DFT results

Ni2TeSe3 (space group P21) by r2SCAN => mass density 6.87 g/cc, E_hull (compound itself excluded from the hull) 35 meV atom⁻¹, atomisation energy per atom 3.46 eV atom⁻¹, N(EF) 0.21 per eV per atom
monoclinic VMnCuO5 (space group C2/c, no. 15) by r2SCAN => E_form -1.91 eV atom⁻¹
monoclinic V2CuAg2F14 (space group P21, no. 4) by r²SCAN+U+rVV10 => site magnetic moment (max.) 0.72 μB, saturation magnetization 0.00 T, magnetic energy difference ΔE = E_other − EFM (lowest-energy other order) -64 meV per magnetic atom
BiFeO3 (space group P213) by r²SCAN+U => theoretical band gap 2.28 eV
Ba2NiOsO6 (space group P63mc) by r2SCAN => magnetization M 0.40 μB per atom; vs observed: Ba2NiOsO6 (P-3m1): saturation moment per atom 0.071 μB (powder, 5 K, SQUID isothermal magnetization)
orthorhombic V2Cs3Br7 (space group Cmmm, no. 65) by r²SCAN+U => site magnetic moment (max.) 2.54 μB, saturation magnetization 0.00 T, magnetic energy difference ΔE = E_other − EFM (lowest-energy other order) -96 meV per magnetic atom
monoclinic SnNi3P6 (space group C2/c, no. 15) by r2SCAN => mass density 4.74 g/cc, E_hull (compound itself excluded from the hull) 72 meV atom⁻¹, atomisation energy per atom 4.07 eV atom⁻¹, N(EF) 0.09 per eV per atom
cubic InZrRu2 (space group Fm-3m, no. 225) by PBE => magnetization M 0.00 μB per atom
regular Heusler GaCoFe2 by r2SCAN => magnetization M 1.81 μB per atom; vs observed: saturation moment per atom 1.27 μB (L2_1)
tetragonal GaNaH8 (space group I-4, no. 82) by HSE06 => theoretical band gap 6.78 eV
tetragonal FeMnW2 (space group P4/mmm, no. 123) by r2SCAN => mass density 14.39 g/cc, atomisation energy per atom 5.69 eV atom⁻¹, N(EF) 0.773 per eV per atom
cubic PbCs2Cl6 (space group Fm-3m, no. 225) by HSE06 => theoretical Eg (direct) 2.44 eV
orthorhombic PtLa2 (space group Pnma, no. 62) by r2SCAN => mass density 9.04 g/cc, atomisation energy per atom 5.41 eV atom⁻¹, N(EF) 1.005 per eV per atom
tetragonal Mo2GdBaN5 (space group P4/mmm, no. 123) by r2SCAN (remark: the magnetic order is undecided) => site magnetic moment (max.) 6.90 μB, saturation magnetization 0.62 T, Fermi-level spin polarization magnitude 13 %, magnetic energy difference ΔE = E_other − EFM (lowest-energy other order) 3 meV per magnetic atom
tetragonal AlGaRe2Ge2 (space group P4/nmm, no. 129) by r2SCAN => E_form -0.14 eV atom⁻¹
trigonal Al4LaKSi4 (space group P-3m1, no. 164), spin polarization neglected by r2SCAN => mass density 2.86 g/cc, atomisation energy per atom 4.04 eV atom⁻¹, N(EF) 0.235 per eV per atom
rhombohedral Y2O2BrCl (space group R3m, no. 160) by r2SCAN => theoretical Eg (direct) 4.82 eV
tetragonal spinel Cr2CuO4 by r²SCAN+U => theoretical band gap 0.13 eV
monoclinic CrMnF5 (space group C2/c, no. 15) by r²SCAN+U => degree of spin polarisation of a current flowing in the best direction 0.0 %, largest altermagnetic splitting between spin-up and spin-down bands 0.00 eV, mean altermagnetic band splitting 0.000 eV, energy of the lowest non-altermagnetic order relative to the lowest altermagnetic order -1.9 meV per magnetic atom
triclinic SbXeF9 (space group P1, no. 1) by r²SCAN+D4 => mean atomic volume 15.4 Å³/atom
Ni2ZnB (space group C2/m), no spin by r2SCAN => mass density 8.15 g/cc, atomisation energy per atom 4.53 eV atom⁻¹, N(EF) 0.34 per eV per atom
hexagonal PaCs2F7 (space group P63mc, no. 186) by HSE06 => theoretical Eg (direct) 6.66 eV
cubic PdLi6Br8 (space group Fm-3m, no. 225) by a learned potential, which relaxed it where DFT didn't => MLIP-relaxed volume 21.01 Å³/atom, formation energy from geometry optimization with a machine learning interatomic potential alone -1.481 eV atom⁻¹, energy above the hull after geometry optimization with a machine-learning force field alone 33 meV atom⁻¹
Ac2MgSb4 (space group Pccm) by r²SCAN+rVV10 => magnetization M 0.00 μB per atom
tetragonal Ir2NaSi2 (space group I4/mmm, no. 139) by r2SCAN => mass density 9.48 g/cc, atomisation energy per atom 5.60 eV atom⁻¹, N(EF) 0.45 per eV per atom
Tl4Mo3Se3 (space group P63/m) by r2SCAN => mass density 8.45 g/cc, E_hull (compound itself excluded from the hull) 89 meV atom⁻¹, atomisation energy per atom 3.60 eV atom⁻¹
orthorhombic AlNi2LiO4 (space group Cmmm, no. 65) by r²SCAN+U => mean atomic volume 8.7 Å³/atom
triclinic Fe10Rb4O17 (space group P1, no. 1), transition: Curie by r²SCAN linear response, Monte Carlo => Curie point from linear-response theory 923 K
triclinic Al3SiO5N (space group P1, no. 1) by r2SCAN => mass density 4.01 g/cc, E_hull (compound itself excluded from the hull) 175 meV atom⁻¹, atomisation energy per atom 6.21 eV atom⁻¹
tetragonal W2ZrSi6 (space group I4/mmm, no. 139), spin polarization neglected by r2SCAN => mean atomic volume 14.3 Å³/atom
EuCr2B6 (space group Immm) by PBE => mass density 6.36 g/cc, E_hull (compound itself excluded from the hull) -9 meV atom⁻¹, atomisation energy per atom 5.81 eV atom⁻¹, N(EF) 0.56 per eV per atom
rhombohedral Nd2CaTe4 (space group R-3m, no. 166) by PBE => E_form -1.46 eV atom⁻¹